Calculated properties

Calculations on a (110) slab of MnFe3Ni [I4mm, No. 107] (5.9 Å film) with HSE06 (remark: doubtful) yield a work function of 4.8 eV.
Calculations on Ir substituting for Zn (site 2 of 2) in Zn3V2O8 [Cmce] (1 in 6) with PBEsol yield a substitution energy of 3.6 eV.
Calculations on a (101) slab of Ag4Sn [I4/m, No. 87] (7.1 Å film) with PBEsol yield a surface energy of 1.0 J/m2.
Calculations on Cs2TlMnCl6 [Fm-3m, No. 225] with PBEsol yield a lowest optical phonon at the zone centre (negative if imaginary) of 29.05 cm⁻¹.
With r2SCAN, we obtain for In3Ga2Al3N8 [Cmm2, No. 35] a lattice constant a of 6.552 Å, a lattice constant b of 6.555 Å and a lattice constant c of 9.279 Å.
Calculations on In6GaAsP2Sb4 [Cm, No. 8] with r2SCAN yield a volume of 30 Å³/atom.
With r2SCAN+SOC, we obtain for the neutral In_Sn defect (site 1 of 3) in La2Pd3InSn4 [P-4m2, No. 115] (30-atom cell) a density of states within about 0.4 eV of the Fermi level of 0.371 states/eV per atom.
Calculations on Cl substituting for Se in Y2CSe [P63/mmc] (1 in 8) with r2SCAN yield a substitution energy of -0.3 eV.
Measurements on Ba2YFe3O8 (P4/mmm) find a = 3.917, c = 11.825 Å (295 K, neutron powder diffraction). Calculations on Ba2YFe3O8 [P4/mmm] with r2SCAN (remark: not the ground state) yield a lattice constant a of 3.908 Å and a lattice constant c of 11.94 Å.
With optPBE-vdW, we obtain for the C_N defect (next to 1 Al) in In3AlN3P [P3m1, No. 156] (1 in 12) (remark: doubtful: it includes the strain energy of another functional's geometry) a substitution energy of 2.2 eV.
With r2SCAN, we obtain for a (001) slab of TiTaSb [I4/mmm, No. 139] (7.1 Å film) a surface energy of 0.8 J/m2.
With r2SCAN+D3(BJ)+SOC, we obtain for Sn substituting for In in CuIn [P63/mmc] (1 in 12) (remark: doubtful) a density of states within about 0.4 eV of the Fermi level of 0.377 states/eV per atom.
Calculations on La4YSe5 [I4/mmm, No. 139] with PBEsol yield a bulk modulus of 79 GPa.
Calculations on the Y_La defect in LaIr2Al3 [P6/mmm, No. 191] (1 in 6) with optB88-vdW yield a density of states within about 0.4 eV of the Fermi level of 0.560 states/eV per atom.
With PBEsol, we obtain for the Sn_Ge defect in LaZrGe [I4/mmm, No. 139] (1 in 10) a substitution energy of 0.4 eV.
With evGW0@r2SCAN, we obtain for Sn substituting for Si in ZnSiO3 [Ibam] (12.5% Sn) a calculated widest gap near the Fermi level of 6.115 eV and a calculated gap between filled and empty levels of 6.115 eV.
Calculations on Fe5Al4Si [P4/mmm, No. 123] with BLYP (remark: doubtful: it includes the strain energy of another functional's geometry) yield a formation energy of -0.2 eV/atom.
Calculations on Bi substituting for Mn in Yb2MnSe4 [I41/amd] (1 in 4) with r2SCAN (remark: doubtful) yield a substitution energy of 2.8 eV.
With r2SCAN+SOC, we obtain for Pd2Te3 [R-3m, No. 166] a density of states within about 0.4 eV of the Fermi level of 0.536 states/eV per atom.
Calculations on In5GaNP4As [R3, No. 146] with HSE06 yield a volume of 23 Å³/atom.
Calculations on RuPt2O6 [P-31m] with PBEsol+DMFT yield a largest lasting moment of a d shell in the paramagnet of 1.731 μB and a largest instantaneous moment of a d shell of 2.075 μB.
Calculations on a (11-20) slab of Ru2Ir2CuAl3 [R-3m, No. 166] (4.2 Å film) with PET-OMAD-S (machine-learned potential) yield a surface energy of 2.3 J/m2.
With HSE06, we obtain for a (010) slab of BeZn2S3 [Imm2, No. 44] (11.0 Å film) a mean distance to the nearest neighbour of 2.175 Å, a distance between the film's outermost nuclei of 9.246 Å and a shortest distance between two atoms of 2.077 Å.
With r2SCAN, we obtain for Hf2CuGe [P2_1/m, No. 11] a lattice constant a of 5.326 Å, a lattice constant b of 3.740 Å, a lattice constant c of 7.566 Å, a density of 11.61 g/cm³, a mean distance to the nearest neighbour of 2.573 Å and a β of the conventional cell of 110.6 °.